{"formula": "LiPbBiCl6", "sg": "P-6, #174", "xc": "DFT-r2SCAN", "r2SCAN high-frequency relative permittivity": 5.30}
{"formula": "cubic boron monoarsenide", "sg": "F-43m, #216", "xc": "r2SCAN+rVV10", "V/N [Å³ per atom]": 13.6, "measured": "volume = 13.63 Å³/atom (diffraction)"}
{"formula": "LaNi3In2", "sg": "P6/mmm, #191", "xc": "DFT-r2SCAN", "D_calc [g/cc]": 8.37, "formation energy ΔEcp relative to the most competing phases [meV atom⁻¹]": 57, "E_coh per atom [eV atom⁻¹]": 4.09, "total DOS at the Fermi energy [per eV per atom]": 0.57}
{"formula": "Co2SeS3", "sg": "Pm", "xc": "DFT-r2SCAN", "net magnetic moment μ [μ_B/atom]": 0.33}
{"formula": "potassium triiodide (KI3)", "sg": "R-3m, #166", "xc": "DFT-PBE", "net magnetic moment μ [μ_B/atom]": 0.00}
{"formula": "gadolinium monotelluride (GdTe)", "sg": "P-6m2, #187", "xc": "DFT-r2SCAN", "D_calc [g/cc]": 7.75, "E_coh per atom [eV atom⁻¹]": 4.75, "total DOS at the Fermi energy [per eV per atom]": 0.14}
{"formula": "Tl3TaS4", "sg": "P-43n, #218", "xc": "DFT-HSE06", "calculated E_gap [eV]": 1.91, "measured": "Tl3TaS4 (I-43m): band gap = 2.6 eV"}
{"formula": "LuCu2ScS4", "sg": "P3m1, #156", "xc": "HSEsol", "V/N [Å³ per atom]": 18.5}